DFT results

Formula & Space group & Case & Functional & Remark & Atomic volume [Å³ per atom] & observed \\
\hline
Cr$_3$NbHf$_2$N$_6$ & P3m1 & 2.5 GPa & DFT (PBEsol) & - & 9.7 & - \\
Tl$_2$CdGeO$_4$ & I$\bar{4}$ & - & DFT (PBEsol) & - & 17.1 & - \\
TiMnIrCu & P4$_2$/mmc & - & r2SCAN+rVV10 & doubtful & 13.6 & - \\
In$_2$Si & Fm$\bar{3}$m & - & SCAN & - & 25.0 & - \\
V$_3$Hf$_4$Ga & Pmmm & - & rVV10 & doubtful & 18.5 & - \\
NaNbO3 & Pm-3m & at 4 GPa & DFT (r2SCAN) & - & 12.1 & NaNbO3 (Pm-3m) at ambient pressure: volume 12.24 Å³/atom (diffraction) \\
alpha-cristobalite germanium oxide & - & (100) biaxial strain, ε = +1.6% & DFT (PBEsol) & - & 15.3 & unstrained GeO2 (P42/mnm): volume 9.21 Å³/atom (diffraction) \\
chalcopyrite ZnSnAs2 & I-42d & +1.5% biaxial strain in the (001) plane & PET-OMat-S (machine-learned potential) & - & 26.7 & unstrained ZnSnAs2 (I-42d): volume 25.04 Å³/atom (diffraction) \\
ordered InP$_{0.4}$As$_{0.6}$ & I$\bar{4}$m2 & (110) biaxial strain, ε = +1.6% & SOGGA11 & - & 28.2 & - \\
C$_2$H$_4$N$_2$Se$_2$ & P2$_1$/c & - & rVV10 & - & 13.5 & - \\
Rh2O3(II)-type gallia & - & - & DFT (PBEsol) & - & 9.5 & Ga2O3 (C2/m): volume 10.44 Å³/atom (273 K, diffraction) \\
LiBi & R-3m & - & DFT (PBEsol) & - & 23.4 & - \\
Fe$_2$Ni$_7$ & P$\bar{6}$2m & - & DFT (r2SCAN) & - & 10.9 & - \\
TaRhAu & I4mm & - & DFT (PBEsol) & - & 16.0 & - \\
strontium hexaboride (SrB$_6$) & Pm$\bar{3}$m & - & DFT (PBEsol) & - & 10.4 & - \\
ScCoTiSi2 & C2/m & +2% biaxial strain in the (100) plane & DFT (r2SCAN) & - & 15.2 & - \\
HfTa$_4$W$_5$ & P4/mmm & - & DFT (r2SCAN) & - & 17.1 & - \\
Al$_6$PAs$_2$Sb$_3$ & Cm & - & DFT (r2SCAN) & - & 25.6 & - \\
InNi3Sn3 & Cm & - & DFT (r2SCAN) & - & 17.7 & - \\
MoSi2-type U$_2$Mo & - & - & MACE-MPA-0 (machine-learned potential) & - & 19.1 & - \\
Pb7SnSe8 & Fm-3m & +1% biaxial strain in the (001) plane & r2SCAN-L & - & 30.0 & - \\
Ni$_2$CuAl & P2/m & - & OFR2 & - & 11.3 & - \\
Li2PbF6 & P-31m & - & SevenNet-0 (machine-learned potential) & - & 12.1 & - \\
aurous cyanide (AuCN) & R3m & - & vdW-DF-C09 & - & 16.5 & - \\